rhombohedral copper metasilicate (R-3, No. 148) / HSE06 hybrid DFT / maximum spin magnetic moment on a single atom 0.802 Bohr magnetons
monoclinic MoWCo3 (Cc, No. 9) / HSE06 hybrid DFT / calculated energy gap 0.00 eV
LaCuZn2Si (Imm2) / r2SCAN meta-GGA / density of electronic states g(E) within roughly 0.2 eV on either side of the Fermi level 0.354 states/eV per atom
orthorhombic CrWB8 (Pmn21, No. 31), at 8 GPa / r2SCAN meta-GGA / lattice parameter along the a axis 2.893 angstrom / cell length b 11.16 angstrom / c lattice constant 4.809 angstrom / ρ 6.894 g/cm^3 / mean nearest-neighbour (NN) spacing 1.819 angstrom
Li2In2SiS6 (Cc) / RS-DDH / calculated energy gap 3.79 eV; vs expt.: band gap = 3.61 eV (powder)
LiPbTeF (P4/nmm) / SevenNet-l3i5 (machine-learned potential) / ΔH_f -1.34 eV per atom
tetragonal Ba2SnGeO6 (P4/mmm, No. 123) / GGA-PBEsol / bulk modulus K 155 GPa
trigonal La3LuSc2O9 (P3m1, No. 156) / SCAN / calculated energy gap 3.24 eV